Computed values

Crystal; Symmetry; System; Theory; Formation energy per atom [eV atom⁻¹]; observed
MgIn₂Se₄; R3̄m, rhombohedral; -; r2SCAN+rVV10; -0.91; -
ZrSF; Pmmn; -; r2SCAN+rVV10; -2.65; -
Ba₃HBr₅; Amm2, orthorhombic; -; r2SCAN+rVV10; -2.24; -
AsSeI; Pna2₁, orthorhombic; -; r2SCAN+rVV10; -0.18; -
Pr₄Sc₃Rh₅O₁₈; P2₁/c, monoclinic; -; r²SCAN; -2.54; -
LiRhH; P4/mmm; -; vdW-DF-cx; -0.17; -
NaDyTi₂O₆; R3, rhombohedral; -; r²SCAN; -3.31; -
Cs2MoCl6; I4/mmm; -; r2SCAN+rVV10; -1.83; Cs2MoCl6 (Fm-3m): formation enthalpy -1512 kJ/mol (single crystal, 298 K)
Na2ZnS2; Ibam; -; HSE06+D3; -1.16; -
BaCa₃Zr₄O₁₂; R3, rhombohedral; -; r²SCAN; -3.58; -
Ta₂CSb₂; P3̄m1, trigonal; -; r2SCAN+rVV10; -0.35; -
La₃P₂I; P3̄m1, trigonal; -; r2SCAN+rVV10; -1.73; -
Cu₂GeTe₃; Imm2, orthorhombic; -; r2SCAN+D4; -0.10; Cu2GeTe3 (phase not stated): formation enthalpy -92 kJ/mol (298 K, EMF)
La₂NICl₂; Ima2, orthorhombic; -; r²SCAN; -2.32; -
Cs₂TlI₃; P3̄m1, trigonal; -; r²SCAN; -1.43; -
NaTaWB₆; Pbam, orthorhombic; -; r²SCAN; -0.32; -
Pb₂SnF₆; P2₁/m, monoclinic; -; r2SCAN+rVV10; -2.52; -
ThRuBi; F-43m; -; GGA-PBEsol; -0.37; -
RbVCl₃F₃; P1, triclinic; treated as non-magnetic; r2SCAN+rVV10; -2.32; -
PbBrF; P-6m2; -; r²SCAN; -1.79; -
CdInGaS₄; R3m, rhombohedral; -; r2SCAN+rVV10; -0.74; -
Rb₂LiRhH₆; P3̄m1, trigonal; -; r2SCAN+rVV10; -0.47; -
A15 Nb₃Al; Pm3̄n, cubic; -; r²SCAN; -0.22; formation enthalpy -77 kJ/mol (powder, 298 K, Knudsen effusion vapour pressure)
cubic CdO2; Pa-3; -; r²SCAN; -0.67; -